[PBEsol+D3(BJ)] C10H10Au2Cl2N2Se2 [P-1]: computed direct band gap = 1.959 eV
[r²SCAN] cubic PbZrO3 [Pm-3m]: computed direct band gap = 2.882 eV
[PBE0] Ca2B2SiO7 [P-42_1m], -2% axial strain in the [100] direction: computed direct band gap = 8.638 eV
[HSEsol] Ru3Mo4 [I4/mmm]: computed Eg = 0.00 eV
[r²SCAN] Sc2TeSe [R3m], R3m order with 40% unlike pairs: computed Eg = 0.00 eV
[vdW-DF] V5Se2 [I4/mmm], shear strain of +3% between the [100] and [001] directions: mean density of states in a window of roughly ±0.2 eV centred on EF = 0.916 states/eV per atom
[TM] V3NbHf2N6 [P3m1], lattice parameters set to Cr3NbHf2N6 values: computed Eg = 0.00 eV
[HSE] MnGe [P2_13], (111) in-plane biaxial strain of -2%: computed Eg = 0.00 eV; vs experimental value: unstrained MnGe (P213): band gap 0 eV (a metal, no gap)
[r²SCAN] Ru2PtPdNi4 [Pmm2], +2% biaxial strain in the (010) plane, other dimensions held: mean nearest-neighbour (NN) spacing = 2.580 Å, shortest center-to-vertex distance in the Ni coordination polyhedron = 2.527 Å, maximum first-shell bond length around nickel = 2.727 Å
[GGA-PBEsol] Ti4InGaC2 [R-3m]: bulk modulus K = 142 GPa
[HSE] RuNi2Al3 [P-3m1]: ΔEf = -0.76 eV per atom
[r²SCAN] TiNbMo14 [Cmmm], +1.5% uniaxial strain along [001]: lattice parameter a = 6.313 Å, b = 8.895 Å, unit cell dimension c = 9.062 Å, ρ_calc = 9.686 g/cc, mean nearest-neighbour (NN) spacing = 2.721 Å, shortest center-to-vertex distance in the Ti coordination polyhedron = 2.727 Å
[LDA] V3Ag [Pm-3m]: V/N = 13.6 Å³ per atom
[GGA-PBEsol] Co2CuIn2 [I4/mmm], uniaxially strained by +2.4% along [100], zero transverse strain: mean nearest-neighbour (NN) spacing = 2.626 Å, shortest center-to-vertex distance in the Co coordination polyhedron = 2.440 Å, maximum first-shell bond length around cobalt = 3.054 Å
[PBEsol+D3] PF3 [Ama2]: effective mass of electrons = 1.72 m_0
[HSE12] Ni2MnFe [P4/mmm]: net spin moment = 2.09 μB per atom
[r2SCAN+rVV10] monoclinic AlNbO4, -0.8% axial strain in the [010] direction: direction-averaged hole mass mh (harmonic mean) = 2.889 m_0
[GGA-PBEsol] Pb5SnS5Se [Pm], uniaxially strained by +2% along [100], zero transverse strain: strain energy = 2.346 meV atom⁻¹, uniaxial stress σ (positive in tension) = 1.537 GPa
[r²SCAN] MgZr2Pt9 [P4/mmm], (110) in-plane biaxial strain of +1%: computed Eg = 0.00 eV
[r2SCAN+D3(BJ)] SnAu2H8 [P-1], -1.6% axial strain in the [100] direction: V/N = 11.0 Å³ per atom
[GGA-PBEsol] LiCuZnHfS4 [P222], uniaxially strained by +2% along [010], zero transverse strain: effective mass of electrons = 0.50 m_0
[HSE] NbCo4Al [F-43m]: Poisson's ratio from the Hill-averaged bulk and shear moduli = 0.331, longitudinal acoustic velocity (polycrystalline average) = 6.599 km s⁻¹, transverse elastic wave velocity in the polycrystal = 3.313 km s⁻¹, θD^el = 487.2 K
[HSE] SrCd2Au2Al2 [R-3m] (remark: without LO-TO splitting): highest-frequency Γ mode without LO–TO splitting = 267 cm^-1
[r²SCAN] Ta2Nb2MoP5 [P-6m2], uniaxially strained by -2.25% along [11-20], zero transverse strain: mean nearest-neighbour (NN) spacing = 2.494 Å, shortest center-to-vertex distance in the Ta coordination polyhedron = 2.508 Å, maximum first-shell bond length around tantalum = 2.523 Å
[GGA-PBEsol] Co4P6N12O [I-43m] (remark: not the ground state): V/N = 11.0 Å³ per atom
[GGA-PBEsol] Pd2Co13 [P-1]: net spin moment = 1.48 μB per atom
[LDA] In2GaTe2S [P4mm], at 2 GPa: mean density of states in a window of roughly ±0.2 eV centred on EF = 0.413 states/eV per atom
[MS-PBEl] Pt4Al [I4/m]: ΔEf = -0.50 eV per atom
[GGA-PBEsol] Pt4CuZn3 [I4/mmm] (remark: without LO-TO splitting): highest-frequency Γ mode without LO–TO splitting = 222 cm^-1
[SCAN] KBaP [F-43m]: computed direct band gap = 1.557 eV
[GGA-PBEsol] PbGe2SeTe2 [I4/mmm] (remark: without LO-TO splitting): highest-frequency Γ mode without LO–TO splitting = 120 cm^-1
[LDA (VWN)] NiW [Pm-3m]: mean density of states in a window of roughly ±0.2 eV centred on EF = 1.392 states/eV per atom, avg. Fermi velocity vF = 3.351 10⁵ m/s